* ordered PbHf0.5Zr0.5O3 in P4/mmm: DFT (PBEsol) calculated band gap Eg 2.4 eV
* ordered YIn0.5Ga0.5O3 in P-6m2, (10-10) plane strained biaxially by +0.5%: SevenNet-0 (machine-learned potential) total energy per atom referenced to zero strain 0.420 meV/atom, mean in-plane normal stress in the tension-positive convention 0.978 GPa
* Pb6S3SeTe2 in C2/m: rev-vdW-DF2 mean atomic volume 31 Å³/atom
* ordered Hf0.5Zr0.5NiSn in R3m, ε_[0001] = +1%, uniaxial: DFT-LDA mean transverse normal strain -0.268 %
* skippenite (Bi2Se2Te) in R-3m: GFN1-xTB (tight binding) mean atomic volume 27 Å³/atom [expt.: volume 29.43 Å³/atom (diffraction)]
* ordered In0.5Ga0.5AlO3 in Cm, (010) plane strained biaxially by +4.5%: DFT (PBEsol) maximum distance from O to its first-shell neighbors 2.249 angstrom, ε⊥ (normal to the (010) plane) -2.197 %
* Ti8C5 (titanium carbide) in R-3m, ε_[0001] = +1.5%, uniaxial: DFT (PBEsol) density of states within about 0.4 eV of the Fermi energy 0.516 states/eV per atom
* RuNiGe4 (ruthenium nickel germanide) in R-3m: DFT (PBEsol) density of states within about 0.2 eV of the Fermi energy 0.477 states/eV per atom
* In2Te5 (indium telluride) in I4/m, ε_[001] = +2.25%, uniaxial: DFT (PBEsol) mean transverse normal strain -0.363 %
* calcite-type GaBO3: r2SCAN+rVV10 bulk modulus 220 GPa
* hexagonal-diamond Ge in P63/mmc: DFT (PBEsol) mean atomic volume 23 Å³/atom [expt.: Ge (Fd-3m): volume 22.63 Å³/atom (diffraction)]
* ordered YSc0.5Ga0.5N2 in R-3m: mBJ average electron effective mass 0.42 m0
* RuNiSnSi (ruthenium nickel tin silicide) in Pmn21, (100) plane strained biaxially by +1.6%: PET-MAD-S 1.6 (machine-learned potential) total energy per atom referenced to zero strain 4.937 meV/atom, mean in-plane normal stress in the tension-positive convention 2.980 GPa
* Ca2TiMnO6 in Fm-3m, on the lattice of Sr2TiMnO6: DFT (PBEsol) average distance from each atom to its closest neighbor 2.057 angstrom, mean distance between the calcium site and the 12 closest atoms 2.710 angstrom
* BaSrZr2O6 in Fm-3m: DFT (PBEsol) (remark: doubtful) hole conductivity effective mass (directional harmonic mean) 1.230 m0
* SrMnF4 (strontium manganese fluoride) in I4/mcm, at the lattice parameters of CaMnF4: r2SCAN+rVV10 maximum local spin moment 4.182 Bohr magnetons
* BiSnSbSe4 in R3m: rev-vdW-DF2 E_f -0.4 eV atom⁻¹
* ordered Sc0.2Ga0.4Al0.4N in P1: DFT (PBE) ρ_calc 5.305 g/cm3, average distance from each atom to its closest neighbor 2.054 angstrom, a 5.207 angstrom, cell parameter along the b axis 6.034 angstrom, cell length c 6.711 angstrom
* intermetallic ZrPd5 in F-43m: EAM (force field) (remark: without LO-TO splitting) ω_max(Γ) 307 cm⁻¹
* ordered Ba0.5Sr0.5Sb2O6 in P2/m, (001) plane strained biaxially by -1.5%: DFT (PBE) average electron effective mass 0.42 m0
* Y2Sc3N5 (yttrium scandium nitride) in R-3m: MACE-MPA-0 (machine-learned potential) mean atomic volume 13 Å³/atom
* CSi3 in P3m1, ε = +1% along [0001], all other strain components zero: Tersoff (force field) lowest optical phonon frequency at Γ (imaginary shown as negative) 202.8 cm⁻¹
* BaYCo4O7 in Cmc21: PBE+U mean atomic volume 14 Å³/atom [expt.: BaYCo4O7 (P63mc): volume 13.54 Å³/atom (diffraction)]
* LaNbO4 in C2/c, on the lattice of YNbO4: DFT (PBE) calculated band gap Eg 3.7 eV [expt.: unstrained LaNbO4 (monoclinic fergusonite, C2/c): band gap 4.35 eV (powder, UV-vis diffuse reflectance)]